Ga6AsBi5 (space group C222) by PET-MAD-S 1.6 (machine-learned potential) -> formation energy -0.07 eV per atom
VZrS₂Se₂ (space group P3̄m1, trigonal) by r²SCAN -> density of states within about 0.2 eV of the Fermi level 0.299 states/eV per atom, spin polarisation near the Fermi level 78.11 %, largest spin moment on one atom 1.379 μB
ZrSiS (zirconium silicon sulfide) (space group P4/nmm, tetragonal), biaxially strained by -3% in the (110) plane by PET-OMat-S+D3(BJ) (machine-learned potential) -> lowest optical phonon at the zone centre (negative if imaginary) 137.8 cm⁻¹
IrPt4Ni3 (space group I4/mmm) by DFT-LDA -> magnetic moment 0.18 μB per atom
In₄P (space group P3̄m1, trigonal) by GGA-PBEsol -> formation energy -0.01 eV per atom
TiSnTaS₆ (space group R3, rhombohedral), biaxially strained by +0.8% in the (0001) plane by optB88-vdW -> computed band gap 0.00 eV
CaLaMn4Ge4 (space group P4/mmm) by PBEsol+SOC -> magnetic moment 0.78 μB per atom
CsMnFeO₆ (space group P312, trigonal) by MS0 -> largest spin moment on one atom 2.171 μB
Ca₄As₂HBr (space group R3m, rhombohedral), R3m ordered phase, 30% dissimilar pairs by r²SCAN (remark: doubtful: the cell's symmetry or starting geometry may have kept it from a lower structure) -> energy relative to the R-3m order with 40% unlike pairs 121.8 meV/atom
ScAl₆GaN₈ (space group P3m1, trigonal), [0001] axis strained uniaxially by +2.4% by DD-RSH-CAM -> computed smallest direct gap 5.009 eV, median energy of the optical transitions 10.53 eV
gamma′-tetracobalt nitride, biaxially strained by +2.25% in the (001) plane by AM05 -> volume 10.1 Å³ per atom
InMnVH₆ (space group P312, trigonal) by HSE (remark: doubtful) -> magnetic moment 0.11 μB per atom
CaCuO2 (space group Cmmm), +3% biaxial strain in the (010) plane by HISS -> energy relative to the unstrained cell 19.18 meV/atom, mean in-plane stress, positive in tension 8.381 GPa
LaY₅Bi₆ (space group C2/m, monoclinic), [100] axis strained uniaxially by -1.6% by GGA-PBEsol -> density of states within about 0.4 eV of the Fermi level 0.181 states/eV per atom, energy relative to the unstrained cell 1.466 meV/atom, uniaxial stress, positive in tension -0.939 GPa
La₄AgPdSn₈ (space group Cm, monoclinic) by SOGGA -> density of states within about 0.4 eV of the Fermi level 0.414 states/eV per atom
cubic double perovskite PIN by DD-r2SCANH -> computed band gap 4.01 eV
As₃N₅ (space group C2/c, monoclinic), at a pressure of 5 GPa by r²SCAN -> longest distance from As to its first shell of neighbours 1.844 Å, change in volume -5.010 %
CuCdF₅ (space group C2/m, monoclinic) by GGA-PBEsol -> mean distance from the Cd site to its 6 nearest neighbours 2.240 Å
rocksalt zinc(II) sulfide (space group Fm3̄m, cubic) by TPSS (remark: doubtful: it includes the strain energy of another functional's geometry) -> energy relative to the P63mc structure 233.9 meV/atom
FeCo₂Ge (space group P4/mmm, tetragonal) by MACE-MPA-0 (machine-learned potential) -> bulk modulus 202 GPa
LaAlSiO5 (space group C2/c) by LAK -> onset of strong absorption (10 per μm) 6.189 eV, reflectance at 589 nm 8.700 %, refractive index at 589 nm 1.837, extinction coefficient at 589 nm 0.000, refractive index at 193 nm 2.261, extinction coefficient at 193 nm 0.202
wurtzite indium(III) antimonide by PET-OMAD-S (machine-learned potential) -> volume 34.6 Å³ per atom; vs expt.: InSb (F-43m): volume = 34.12 Å³/atom (diffraction)
C₄H₈I₄Sn (space group P4̄2₁c, tetragonal) by rVV10 -> computed smallest direct gap 2.719 eV
Li₄HF₃ (space group Pm3̄m, cubic), [111] axis strained uniaxially by +0.75% by HSE -> computed smallest direct gap 8.590 eV, energy relative to the unstrained cell 0.105 meV/atom, uniaxial stress, positive in tension 1.047 GPa